Calculated properties

r2SCAN+U gives trigonal lithium manganese fluoride LiMn2F6 in P321, #150 a magnetic moment of 1.00 μB per atom.
r²SCAN gives hexagonal lunar caustic in P63/m, #176 a magnetic moment of 0.00 μB per atom.
r2SCAN+U predicts that tetragonal calcium vanadium oxide CaVO3 in P4mm, #99 has a largest atomic moment of 0.70 μB, a magnetisation of 0.00 T and a lead of parallel spins over the best other order of -54 meV per magnetic atom.
r²SCAN gives monoclinic scandium rhenium oxide ScRe2O6 in P21/c, #14 a formation energy of -2.28 eV per atom.
r²SCAN gives hexagonal lithium metaaluminate in P63mc, #186 a volume of 8.0 Å³ per atom. In experiments on LiAlO2 (P41212), the volume is 10.52 Å³/atom (diffraction).
r2SCAN+U predicts that triclinic rubidium nickel oxide Rb4NiO5 in P-1, #2 has a volume of 21.0 Å³ per atom.
mBJ gives KBiO2 in C2/c a calculated excess of the least direct gap over the band gap in mBJ of 0.00 eV.
rev-vdW-DF2 predicts that LiPO2F2 in C2/m has a volume of 14.8 Å³ per atom.